Simulation summary

We ran r2SCAN+SOC on a neutral Cu vacancy (V_Cu) (next to 1 Au, 6 Cu and 4 Ga) in Au3Cu7Ga4 (space group P-1, no. 2) (periodic cell with 28 atoms) and found that its density of states within about 0.4 eV of the Fermi level is 0.290 states/eV per atom.

We ran rVV10 on Ti2Pt2SSe7 (space group P3m1, no. 156) and found that its density of states within about 0.4 eV of the Fermi level is 0.410 states/eV per atom.

When Ca2Pd3Sb4 (space group I4/mmm, no. 139) is calculated with r²SCAN, the density of states within about 0.4 eV of the Fermi level is 0.380 states/eV per atom.

When a S-for-C substitution (S_C) in Si5C (space group P-4m2, no. 115) (substituted fraction x = 1/8) is calculated with DFT-LDA, the density of states within about 0.4 eV of the Fermi level is 0.133 states/eV per atom.

When TaMo3SSe7 (space group P3m1) is calculated with optB88-vdW, the density of states within about 0.4 eV of the Fermi level is 0.211 states/eV per atom.

We ran TASK on HfZr3P4 (space group Pm-3m, no. 221) and found that its density of states within about 0.4 eV of the Fermi level is 0.408 states/eV per atom.

We ran HSE on neutral Hf on the Ta site (Hf_Ta) in HfZr2TaN4 (space group P-6m2, no. 187) (periodic cell with 32 atoms) and found that its density of states within about 0.4 eV of the Fermi level is 0.255 states/eV per atom.

We ran DFT-LDA on Cu3NiTe4 (space group P-43m, no. 215) and found that its density of states within about 0.4 eV of the Fermi level is 0.729 states/eV per atom.

When neutral Ni on the Yb site (Ni_Yb) in MgCu2-type YbNi2 (periodic cell with 24 atoms) is calculated with AM05 (remark: 4f moments left out), the density of states within about 0.4 eV of the Fermi level is 1.047 states/eV per atom, the net spin moment of the cell is 0.003 μB and the largest spin moment on one atom is 0.000 μB.

We ran GGA-PBEsol on Zr2FeZn (space group Cmmm, no. 65) and found that its density of states within about 0.4 eV of the Fermi level is 0.739 states/eV per atom, its spin polarisation near the Fermi level is 15.02 % and its largest spin moment on one atom is 0.806 μB.

Experiment gives Sr2LaMn2O7 (I4/mmm) an ordered moment of 2.63 μB (bilayer Ruddlesden-Popper, tetragonal, type-A AFM, for Mn, 20 K, single crystal neutron diffraction). We ran r²SCAN on Ruddlesden–Popper Sr2LaMn2O7 and found that its density of states within about 0.4 eV of the Fermi level is 0.081 states/eV per atom, its spin polarisation near the Fermi level is 99.07 % and its largest spin moment on one atom is 3.080 μB.

We ran r²SCAN on a neutral Si vacancy (V_Si) (9-fold site) in La2PtSi2 (space group C2/m, no. 12) (periodic cell with 30 atoms) and found that its density of states within about 0.4 eV of the Fermi level is 0.647 states/eV per atom.